Computed values

compound, symmetry, case, functional, remark, result, experimental value
cubic MgTiCuZn, F4̄3m, +2% biaxial strain parallel to (110), hybrid DFT (HSE06), -, V/N 15.8 Å3/atom, -
rhombohedral In₄BAs₃Sb₂, R3m, -, DFT-PBEsol, -, elastic-constant Debye temperature TD 195.4 K, -
orthorhombic AgAu₂Cu₅, Cmmm, -, SCAN, doubtful: it includes the strain energy of another functional's geometry, energy relative to the composition-weighted average of Au₃Cu₅ and Ag₃Cu₅ in their Cmmm forms -23.61 meV per atom, -
monoclinic La₃YIn₂Se₃S₃, Cm, -, DFT (r2SCAN), -, V/N 27.6 Å3/atom, -
orthorhombic ordered Mg₁.₅Zn₀.₅Au, Cmmm, -, PET-OMat-S (machine-learned potential), -, formation enthalpy -0.45 eV per atom, -
monoclinic ordered Ba₀.₅Sr₀.₅Au₂AgZn₂, C2/m, -, DFT-PBEsol, -, V/N 20.7 Å3/atom, -
cubic Ni₂SiO₄ (dinickel orthosilicate), Fd3̄m, -1.6% biaxial strain parallel to (110), hybrid DFT (HSE06), -, V/N 9.1 Å3/atom, "unstrained Ni2SiO4 (Fd-3m): volume = 9.30 Å³/atom (293 K, diffraction)"
tetragonal MgCuTeF, P4/nmm, -, HISS+SOC, -, V/N 16.8 Å3/atom, -
O3-LiMoO₂, -, P = 6 GPa, revTPSS, -, calculated E_gap 0.00 eV, -
orthorhombic CsPbBr₃ (caesium lead bromide), Cmcm, +2.4% biaxial strain parallel to (010), DFT (r2SCAN), -, min. optical phonon freq. at Γ (imag. as negative) 23.43 cm⁻¹; mean high-frequency relative permittivity 3.821; directionally averaged long-wavelength refractive index 1.955, -
trigonal Ca₂GeTe₃, P3̄m1, -, DFT-PBEsol, -, V/N 29.5 Å3/atom, -
orthorhombic Cu₂SiTe₃, Imm2, -, DFT (LDA), doubtful: it includes the strain energy of another functional's geometry, formation enthalpy -0.03 eV per atom, -
CdHgZn2S4, R3m, -, DFT (r2SCAN), -, V/N 22.5 Å3/atom, -
monoclinic Be₂Sn₂P₃Bi, C2, -, PBEsol+D3(BJ), doubtful: it includes the strain energy of another functional's geometry, formation enthalpy -0.06 eV per atom, -
Pt2Ni4Al3Ge3, I4/mmm, -, AM05, -, formation enthalpy -0.46 eV per atom, -
rhombohedral Al₇As₅Sb₂, R3m, -, PET-OMat-S (machine-learned potential), -, K0 60 GPa, -
anticotunnite dilithium oxide, -, -1% uniaxial deformation along [010], HSE06+BSE, -, electron–hole binding energy of the lowest direct excitonic state 0.965 eV; first bright exciton energy EX 6.647 eV; refractive index n at 589 nm with electron-hole interaction 1.807, "unstrained Li2O (antifluorite (C1), Fm-3m): refractive index = 1.644 (at 589 nm)"
monoclinic SrBiS₂Cl, C2/m, -, DFT (r2SCAN), -, min. optical phonon freq. at Γ (imag. as negative) 21.41 cm⁻¹; mean high-frequency relative permittivity 5.034; directionally averaged long-wavelength refractive index 2.244, -
Mg5ZnS2Te4, P3m1, -, PET-OMAD-S (machine-learned potential), -, K0 42 GPa, -
SbNO, P32, -, MS1, -, formation enthalpy -0.04 eV per atom, -
monoclinic ordered In₂S₀.₅Se₀.₅, C2/m, +2% biaxial strain parallel to (001), DFT (r2SCAN), -, V/N 26.9 Å3/atom, -
monoclinic TiTa₄Mo, C2/m, -0.75% uniaxial deformation along [100], hybrid DFT (HSE06), -, calculated E_gap 0.00 eV, -
trigonal HfFe₂Pd₉, P3̄m1, -, hybrid DFT (HSE06), not the ground state, V/N 15.0 Å3/atom, -
BaAu2Te2, P-3m1, -, DFT (LDA), -, V/N 28.9 Å3/atom, -